Computed values

At the r2SCAN level, MnRh2Al3 in P4/mmm shows a volume per atom of 13.4 Å³/atom.
At the LDA level, CuAuRb2Se2 in C2/m, No. 12 shows a volume per atom of 31.1 Å³/atom.
At the PET-OMAD-S (machine-learned potential) level, AlBP2 in R3m (at 4.5 GPa) shows a volume per atom of 15.1 Å³/atom.
According to SevenNet-l3i5 (machine-learned potential), InNiRhY in Imm2, No. 44 has a volume per atom of 18.1 Å³/atom.
According to r2SCAN, HfSiO4 (hafnium(IV) silicate) in I4_1/amd, No. 141 (at 10 GPa) has a volume per atom of 10.3 Å³/atom. Measurements on HfSiO4 (I41/amd) at ambient pressure find a volume of 10.73 Å³/atom (diffraction).
At the HSE06 level, ordered Sn0.1Ge0.3Si0.6 in Imm2, No. 44 (+1.5% biaxial strain in the (100) plane) shows a volume per atom of 22.7 Å³/atom.
At the PBEsol level, AlPd2HfSr in I-4m2, No. 119 shows a volume per atom of 21.2 Å³/atom.
According to SevenNet-0 (machine-learned potential), AgAu4Hf in C2/m, No. 12 has a volume per atom of 18.5 Å³/atom.
According to Stillinger-Weber (force field), ZnHg2SeTe2 in Imm2, No. 44 (at 6 GPa) has a volume per atom of 26.9 Å³/atom.
According to optB88-vdW, RuCaP in P4/nmm, No. 129 has a volume per atom of 18.7 Å³/atom.
At the Stillinger-Weber (force field) level, Hg5Se2Te3 in R3m (-0.75% uniaxial strain along [1-100]) shows a volume per atom of 31.3 Å³/atom.
At the optB88-vdW level, Mg2BaSeS2 in Immm, No. 71 (+1.5% uniaxial strain along [001]) shows a volume per atom of 25.1 Å³/atom.
According to HSE06, ordered Mg0.25Zn1.75Ge in P-43m, No. 215 has a volume per atom of 18.6 Å³/atom.
According to r2SCAN, W2TaSi6 in C222, No. 21 has a volume per atom of 13.7 Å³/atom.
At the r2SCAN level, In2BaP2 in R-3m, No. 166 shows a volume per atom of 28.1 Å³/atom. Experiment gives In2BaP2 (P21/m) a volume of 26.92 Å³/atom (90 K, diffraction).
At the r2SCAN level, NiZnGe in Pmmm shows a volume per atom of 14.8 Å³/atom.
According to LDA, SrNiAuCd in R3m (+3% biaxial strain in the (11-20) plane) has a volume per atom of 22.5 Å³/atom.
According to HSE06, HgBe2SSe2 in Cmc2_1, No. 36 has a volume per atom of 19.3 Å³/atom.
According to r2SCAN, LaInGe in P3m1 has a volume per atom of 27.3 Å³/atom.
At the PBEsol level, SnInTlMgS4 in I222, No. 23 shows a volume per atom of 24.0 Å³/atom.
According to vdW-DF-C09, Cu2Ni in I4/mmm, No. 139 (-2.4% uniaxial strain along [110]) has a volume per atom of 10.9 Å³/atom.
According to AM05, BiLi2RbBr3Cl3 in P1, No. 1 has a volume per atom of 31.4 Å³/atom.
According to CAM-B3LYP, SnCuYS3 in Ama2, No. 40 has a volume per atom of 23.1 Å³/atom.
At the SevenNet-l3i5 (machine-learned potential) level, Al3IrFe2 in P4/mmm, No. 123 shows a volume per atom of 12.4 Å³/atom.